GGA-PBEsol gives BaAgBi [P63/mmc] an incompressibility of 40 GPa.
GGA-PBE predicts that InP (-0.75% biaxial strain in the (111) plane) has an elastic strain energy of 1.499 meV/atom and an average in-plane normal stress (+ tensile, − compressive) of -1.008 GPa.
GGA-PBEsol predicts that HgAlGaS<sub>4</sub> [No. 82] has a transverse wave speed c<sub>T</sub> in a polycrystalline solid of 2.245 km s⁻¹ and a Debye temperature (elastic) of 264.8 K.
GGA-PBEsol predicts that Nb4Al2CN [P-3m1] has an incompressibility of 180 GPa.
PET-OMat-S+D3(BJ) (machine-learned potential) predicts that NaCl-type BaS (+2.4% biaxial strain in the (001) plane) has an elastic strain energy of 11.85 meV/atom and an average in-plane normal stress (+ tensile, − compressive) of 2.275 GPa.
GGA-PBEsol gives BN [F-43m] (+1% biaxial strain in the (001) plane) a polycrystalline Poisson's ratio ν (Hill average) of 0.114, a longitudinal wave speed c<sub>L</sub> in a polycrystal of 15.86 km s⁻¹, a transverse wave speed c<sub>T</sub> in a polycrystalline solid of 10.47 km s⁻¹ and a Debye temperature (elastic) of 1882 K. Experiment gives unstrained BN (cubic, F-43m) a Poisson's ratio of 0.15. Experiment gives unstrained BN (zinc blende, F-43m) a longitudinal speed of sound of 16000 m/s (orientational average, inelastic X-ray scattering) and a transverse speed of sound of 10780 m/s (average calculated from measured elastic moduli). Experiment gives unstrained BN (zincblende, F-43m) a Debye temperature of 1700 K (derived from infrared spectrum, infrared spectroscopy).
MEAM (force field) predicts that L12 TiPd<sub>3</sub> [No. 221] (+0.8% uniaxial strain along [001]) has an elastic strain energy of 0.220 meV/atom and a uniaxial tensile stress (negative in compression) of 0.603 GPa.
GGA-PBEsol predicts that rock-salt HfN [Fm-3m] (+1% biaxial strain in the (001) plane) has a lowest Γ-point phonon frequency excluding acoustic modes (imaginary reported as negative) of 473.9 1/cm, an ab-plane electron-phonon resistivity at 300 K of 12.66 μΩ cm, a phonon resistivity ρ<sub>ph</sub> parallel to c at T = 300 K of 11.01 μΩ cm, an electron-phonon coupling constant λ of 0.755 and an electronic MFP λ<sub>e</sub> (T = 300 K) of 5.629 nm. Experiment gives unstrained HfN (Fm-3m) a resistivity of 33 μΩ cm (295 K, handbook value).